[r2SCAN] Ag4Mg2S7SeSi2 (Pm): formation energy = -0.8 eV per atom
[HSE06] karelianite (vanadium sesquioxide), -3.6% (10-10) biaxial strain (remark: doubtful): calculated band gap = 1.3 eV; vs experimental value: unstrained V2O3 (monoclinic, antiferromagnetic insulator, C2/c): band gap 0.75 eV (single crystal, optical conductivity)
[HSE06] MnPdTiZr (P4mm): density of states within about 0.4 eV of the Fermi level = 0.545 states/eV per atom
[r2SCAN+SOC] Ca4CdSe6Sr (C2/m), -1.2% (010) biaxial strain: volume = 26 Å³ per atom
[PBEsol] Mo2Nb2Ti (I4/mmm): lowest optical phonon at the zone centre (negative if imaginary) = 94.91 cm⁻¹, resistivity from phonons at 300 K (in the basal plane) = 22.06 μΩ cm, resistivity from phonons at 300 K (along c) = 42.58 μΩ cm, electron-phonon coupling constant λ = 1.037, electrons' mean free path at 300 K = 2.828 nm
[MACE-MPA-0+D3(BJ) (machine-learned potential)] AsSSe2Zn (P-1): formation energy = -0.2 eV per atom
[r2SCAN] post-perovskite magnesium metagermanate (Cmcm), uniaxial strain ε = +0.75% along [010]: lattice constant a = 2.808 Å, lattice constant b = 9.412 Å, lattice constant c = 6.919 Å, density = 5.264 g/cm³, mean distance to the nearest neighbour = 1.931 Å, shortest distance from O to its first shell of neighbours = 1.899 Å; vs experimental value: unstrained MgGeO3 (ilmenite, R-3): density 4.97 g/cm³
[HSE06] CuIr2Y2 (Immm) (remark: without LO-TO splitting): highest zone-center phonon = 206 cm⁻¹
[LDA] AlGaSSe (P3m1): volume = 22 Å³ per atom
[PBEsol] AsO3Sc (R3m) (remark: without LO-TO splitting): highest zone-center phonon = 732 cm⁻¹
[LDA] Pt4RuTa (F-43m), in the TaRuNi4 lattice: density of states within about 0.2 eV of the Fermi level = 0.763 states/eV per atom
[r2SCAN+rVV10] COS (carbonyl sulfide) (R3m), at 1.5 GPa: volume = 18 Å³ per atom